When Sr2BN2Br (space group R-3m, #166) (-2% biaxial strain in the (0001) plane) is calculated with PBEsol (remark: without LO-TO splitting), the highest phonon wavenumber at q = 0 (without LO–TO splitting) is 1743 cm-1.

When cubic perovskite BZO (started as Amm2) is calculated with r2SCAN (remark: without LO-TO splitting), the highest phonon wavenumber at q = 0 (without LO–TO splitting) is 495 cm-1. As measured, it has a highest zone-centre phonon of 520 cm⁻¹ (cubic perovskite, ceramic, IR spectroscopy).

When RhCo (space group Pm-3m, #221) is calculated with MACE-MPA-0 (machine-learned potential) (remark: without LO-TO splitting), the highest phonon wavenumber at q = 0 (without LO–TO splitting) is 178 cm-1.

When a 2D slab of Sb2SeTe2 (+0.5% uniaxial strain along a shortest lattice vector) is calculated with MACE-MPA-0 (machine-learned potential) (remark: without LO-TO splitting), the highest phonon wavenumber at q = 0 (without LO–TO splitting) is 187 cm-1.

When ScNbH2 (space group Pmmm) (+0.8% uniaxial strain along [100]) is calculated with PBE (remark: without LO-TO splitting), the highest phonon wavenumber at q = 0 (without LO–TO splitting) is 1397 cm-1.

We ran PBEsol on YLuAl2O6 (space group P-3m1, #164) (-2.4% biaxial strain in the (0001) plane) (remark: without LO-TO splitting) and found that its highest phonon wavenumber at q = 0 (without LO–TO splitting) is 814 cm-1.

When paraelectric lithium tantalate is calculated with SevenNet-l3i5 (machine-learned potential) (remark: without LO-TO splitting), the highest phonon wavenumber at q = 0 (without LO–TO splitting) is 887 cm-1.

When titanium(IV) sulfide (space group P-3m1, #164) is calculated with PBE+D3(BJ) (remark: without LO-TO splitting), the highest phonon wavenumber at q = 0 (without LO–TO splitting) is 381 cm-1.

When NaGa4 (space group I4/mmm, #139) (+1% uniaxial strain along [001], other dimensions held) is calculated with AM05 (remark: without LO-TO splitting), the highest phonon wavenumber at q = 0 (without LO–TO splitting) is 238 cm-1.

When ordered Ge0.375Si0.625 (space group Cm, #8) (+0.75% uniaxial strain along [100]) is calculated with GFN1-xTB (tight binding) (remark: without LO-TO splitting), the highest phonon wavenumber at q = 0 (without LO–TO splitting) is 439 cm-1.

When Hf2Ag (space group I4/mmm) is calculated with LDA (remark: without LO-TO splitting), the highest phonon wavenumber at q = 0 (without LO–TO splitting) is 163 cm-1.

When CdZn3O4 (space group Amm2) is calculated with MACE-MPA-0 (machine-learned potential) (remark: without LO-TO splitting), the highest phonon wavenumber at q = 0 (without LO–TO splitting) is 515 cm-1.

When CsCl-type nickel monoaluminide (-2% uniaxial strain along [111]) is calculated with EAM (force field) (remark: without LO-TO splitting), the highest phonon wavenumber at q = 0 (without LO–TO splitting) is 300 cm-1.

When SiC (space group R-3m) (+1.6% uniaxial strain along [11-20], other dimensions held) is calculated with SevenNet-l3i5 (machine-learned potential) (remark: without LO-TO splitting), the highest phonon wavenumber at q = 0 (without LO–TO splitting) is 859 cm-1. Measurements on unstrained SiC (3-layer polytype, F-43m) find a highest zone-centre phonon of 795 cm⁻¹ (Raman).

We ran MACE-MPA-0 (machine-learned potential) on Cu2ScAlO4 (space group C2/m) (remark: without LO-TO splitting) and found that its highest phonon wavenumber at q = 0 (without LO–TO splitting) is 698 cm-1.

We ran PBE on HfPdSi (space group Pnma, #62) (at 10 GPa) (remark: without LO-TO splitting) and found that its highest phonon wavenumber at q = 0 (without LO–TO splitting) is 381 cm-1.

When LiNa2CuTe2 (space group P-6m2) is calculated with PBEsol (remark: without LO-TO splitting), the highest phonon wavenumber at q = 0 (without LO–TO splitting) is 435 cm-1.

We ran PET-OMat-S (machine-learned potential) on TaP (space group P-6m2) (+2.4% biaxial strain in the (0001) plane, other dimensions held) (remark: without LO-TO splitting) and found that its highest phonon wavenumber at q = 0 (without LO–TO splitting) is 349 cm-1. Measurements on unstrained TaP (I41md) find a highest zone-centre phonon of 411 cm⁻¹ (single crystal, Raman at room temperature).

When B19 TiPd is calculated with PBE (remark: without LO-TO splitting), the highest phonon wavenumber at q = 0 (without LO–TO splitting) is 234 cm-1.

We ran PBEsol on rock salt titanium monocarbide (remark: without LO-TO splitting) and found that its highest phonon wavenumber at q = 0 (without LO–TO splitting) is 539 cm-1.

We ran PET-MAD-S 1.6 (machine-learned potential) on CoNiSi4 (space group P4/mmm, #123) (-1% biaxial strain in the (001) plane) (remark: without LO-TO splitting) and found that its highest phonon wavenumber at q = 0 (without LO–TO splitting) is 395 cm-1.

We ran MACE-MPA-0+D3(BJ) (machine-learned potential) on wurtzite magnesium telluride (+1.5% biaxial strain in the (0001) plane, other dimensions held) (remark: without LO-TO splitting) and found that its highest phonon wavenumber at q = 0 (without LO–TO splitting) is 243 cm-1.

We ran PBEsol on cubic Ag2O (space group Pn-3m) (-0.8% biaxial strain in the (001) plane) (remark: without LO-TO splitting) and found that its highest phonon wavenumber at q = 0 (without LO–TO splitting) is 572 cm-1. Measurements on unstrained Ag2O (Pn-3m) find a highest zone-centre phonon of 540 cm⁻¹ (powder, 300 K, far-infrared absorption).

When KCdSb (space group P4/nmm, #129) (+3% biaxial strain in the (001) plane, other dimensions held) is calculated with PET-OMat-S (machine-learned potential) (remark: without LO-TO splitting), the highest phonon wavenumber at q = 0 (without LO–TO splitting) is 125 cm-1.